- orthorhombic MgPbSe₂ (Pmn2₁): r²SCAN (remark: without LO-TO splitting) ω_max(Γ) 260 cm^-1
- rhombohedral ordered Si₀.₅Ge₀.₅ (R3̄m), +3% isotropic strain within the (112̄0) plane: GGA-PBEsol (remark: without LO-TO splitting) ω_max(Γ) 462 cm^-1 [measured: Si0.5Ge0.5 (diamond-type random alloy, Fd-3m): highest zone-centre phonon = 490 cm⁻¹ (film, 300 K, Raman scattering)]
- tetragonal MgPbC₄N₄S₄ (I4̄): r²SCAN (remark: without LO-TO splitting) ω_max(Γ) 2192 cm^-1
- hexagonal Ni₃In₂Bi (P6̄m2): optB88-vdW (remark: without LO-TO splitting) ω_max(Γ) 227 cm^-1
- In3Ga2P5 (R3m): r²SCAN (remark: without LO-TO splitting) ω_max(Γ) 375 cm^-1
- triclinic CuAuCdGeS₃Te (P1), 4 GPa: MACE-MPA-0 (machine-learned potential) (remark: without LO-TO splitting) ω_max(Γ) 336 cm^-1
- cubic NiAg₃ (Pm3̄m): r²SCAN (remark: without LO-TO splitting) ω_max(Γ) 192 cm^-1
- rhombohedral HgZn₃S₂Te₂ (R3m): PET-OMAD-S+D3(BJ) (machine-learned potential) (remark: without LO-TO splitting) ω_max(Γ) 337 cm^-1